{"compound": "Bi2Mo3O12", "space_group": "P21/c", "method": "LAK", "remark": "it relaxed far from the starting structure", "formation energy per atom [eV per atom]": -2.00}
{"compound": "galaxite (manganese aluminate)", "method": "rev-vdW-DF2", "formation energy per atom [eV per atom]": -2.73, "observed": "formation enthalpy = -501.4 kcal/mol (spinel, 298 K)"}
{"compound": "chalcopyrite copper gallium sulfide", "space_group": "I-42d", "method": "DFT-PBE", "V/N [Å^3/atom]": 19.2, "observed": "volume = 18.75 Å³/atom (diffraction)"}
{"compound": "Sr₄V₂O₂₁Se₆", "space_group": "Fdd2", "method": "revPBE+D3", "a-axis length [Å]": 12.243, "unit-cell parameter b [Å]": 25.175, "c-axis lattice parameter [Å]": 12.836, "observed": "a = 12.158, b = 25.161 Å (single crystal, 296 K, single-crystal X-ray diffraction, on the paper's own axes)"}